Computed values

formula & symmetry & case & theory & remark & result & expt. \\
\hline
BiVS4 & P-6m2 & +1.6% uniaxial strain parallel to [11-20] & DFT (LDA) & - & near-Fermi-level density of states (DOS, window half-width ≈ 0.2 eV) 0.821 states/eV per atom; spin polarization near EF -27.19 %; largest atomic spin magnetic moment 0.573 μB & - \\
Pb3Ge8C & Pm & - & PBE+D3 & - & mean atomic volume 25.5 A^3/atom & - \\
rutile-type ZrO2 & P42/mnm & - & DFT (LDA) & doubtful: it includes the strain energy of another functional's geometry & enthalpy of formation -3.73 eV atom⁻¹ & ZrO2 (monoclinic, P21/c): formation enthalpy -1080 kJ/mol (298 K) \\
MoVS2Se2 & P-6m2 & +2.4% (0001) biaxial strain & PBE+D3(BJ) & - & unit cell dimension a 3.284 Å; lattice parameter c 12.15 Å; calculated density 5.401 g/cm^3; nearest-neighbor distance averaged over all atoms 2.455 Å; minimum first-shell coordination distance d_min of V 2.479 Å; largest V–ligand distance in the first coordination shell 2.479 Å & - \\
InAuSb2 & P-4m2 & - & SevenNet-l3i5 (machine-learned potential) & - & second-order elastic constant C11 55.99 GPa; second-order elastic constant C12 31.87 GPa; second-order elastic constant C13 36.40 GPa; second-order elastic constant C33 36.56 GPa; second-order elastic constant C44 -64.58 GPa & - \\
La2Bi & I4/mmm & +0.75% (001) biaxial strain & DFT (PBEsol) & - & strain component in the direction normal to (001) -0.471 % & - \\
Pb2SSe & R-3m & +1.5% (0001) biaxial strain & DFT (PBEsol) & - & strain energy per atom 2.802 meV atom⁻¹; average in-plane stress (tensile positive) 1.130 GPa & - \\
TiYO3 & P3m1 & - & DFT (PBE) & - & near-Fermi-level density of states (DOS, window half-width ≈ 0.2 eV) 0.393 states/eV per atom; spin polarization near EF 89.45 %; largest atomic spin magnetic moment 0.883 μB & TiYO3 (Pnma): ordered moment 0.753 μB (for Ti, 2 K, neutron powder diffraction) \\
TlSe-type TlInS2 & I4/mcm & sheared by +4.5% between the [001] and [100] axes & HSE06@PBE & - & theoretical direct gap Eg,dir 1.435 eV & unstrained TlInS2 (monoclinic layered, C2/c): smallest direct gap 2.28 eV (300 K, optical measurements) \\
Fe3CoB4 & Imm2 & - & SCAN & - & mean atomic volume 7.8 A^3/atom & - \\
Li2AgCd & F-43m & - & DFT (r2SCAN) & - & enthalpy of formation -0.22 eV atom⁻¹ & - \\
Zn2STe & R3m & - & MACE-MPA-0 (machine-learned potential) & - & lowest zone-centre optic mode frequency (negative when imaginary) 51.53 cm-1 & - \\
gamma-WO3 & - & - & DFT (PBEsol) & - & theoretical E_gap 1.17 eV & band gap 2.8 eV (n-type) \\
TiO2 & Pnma & - & DFT (PBEsol) & - & calculated density 2.664 g/cm^3; nearest-neighbor distance averaged over all atoms 1.827 Å; cell parameter along the b axis 3.731 Å; lattice parameter c 8.991 Å; shortest Ti nearest-neighbor distance 1.774 Å & TiO2 (phase not stated): density 4.2 g/cm³ (300 K) \\
NbTi3Si4 & Pmmm & - & DFT (PBEsol) & - & mean atomic volume 14.5 A^3/atom & - \\
Ba2PbSnO6 & Fm-3m & - & r2SCAN0 & - & theoretical direct gap Eg,dir 2.021 eV & - \\
YScO3 & P6_3/mmc & -1.2% (10-10) biaxial strain & PET-MAD-S 1.6 (machine-learned potential) & - & mean atomic volume 13.3 A^3/atom & - \\
FeAl & Pm-3m & - & DFT (LDA) & - & net magnetic moment μ 0.33 μB per atom & - \\
ZrTiO4 & Pmn2_1 & -2% (001) biaxial strain & DFT (PBE) & - & mean atomic volume 18.9 A^3/atom & - \\
diamond-cubic Ge & - & - & GFN1-xTB (tight binding) & without LO-TO splitting & ω_max(Γ) 229 cm-1 & highest zone-centre phonon 301 cm⁻¹ (diamond type, Raman scattering) \\
GeBi2Te4 & R3m & -3% biaxial strain in the (0001) plane & GFN1-xTB (tight binding) & - & mean atomic volume 27.9 A^3/atom & unstrained GeBi2Te4 (R-3m): volume 29.61 Å³/atom (diffraction) \\
CdHgZnTe3 & Cm & ordered, space group Cm, 57% unlike pairs & PET-OMat-S (machine-learned potential) & - & total energy minus that of the Cm configuration in which 71% of pairs are unlike -0.496 meV atom⁻¹ & - \\
Sc3In2N5 & R-3m & - & DFT (PBEsol) & - & enthalpy of formation -1.16 eV atom⁻¹ & - \\
In4Ga2P3As3 & Cm & uniaxial ε_[001] = -2.25%, ε⊥ = 0 & DFT (PBEsol) & - & theoretical direct gap Eg,dir 0.286 eV & - \\
Hf3N4 & I-43d & - & PET-MAD-S 1.6 (machine-learned potential) & - & enthalpy of formation -1.70 eV atom⁻¹ & - \\
NiSbSe4 & P2/m & - & DFT (PBEsol) & - & calculated density 6.617 g/cm^3; nearest-neighbor distance averaged over all atoms 2.491 Å; unit cell dimension a 5.131 Å; cell parameter along the b axis 3.725 Å; lattice parameter c 6.519 Å; conventional-cell β 91.49 ° & - \\
theta-CuGa2 & P4/mmm & biaxially strained by -2.25% in the (001) plane, cell otherwise fixed & MACE-MPA-0 (machine-learned potential) & - & strain energy per atom 8.399 meV atom⁻¹; average in-plane stress (tensile positive) -4.082 GPa & - \\
Sc2Nb2CN3 & R-3m & -3% (0001) biaxial strain & DFT (PBEsol) & - & strain component in the direction normal to (0001) 2.115 % & - \\
rock salt ScS & Fm-3m & - & SCAN & - & near-Fermi-level density of states (DOS, window half-width ≈ 0.2 eV) 0.520 states/eV per atom; Fermi velocity averaged over the Fermi surface 7.446 10⁵ m/s & - \\
AgCd2InS4 & Pmn2_1 & at the lattice parameters of AgCd2GaS4 & HSE06@PBE & - & theoretical direct gap Eg,dir 1.912 eV & - \\
HfNbN2 & P2/m & - & rSCAN & - & near-Fermi-level density of states (DOS, window half-width ≈ 0.4 eV) 0.423 states/eV per atom & - \\
CsSnClI2 & P4/mmm & pressure: 4 GPa & DFT (PBE) & - & unit cell dimension a 5.973 Å; lattice parameter c 5.309 Å; calculated density 4.742 g/cm^3; nearest-neighbor distance averaged over all atoms 3.055 Å & - \\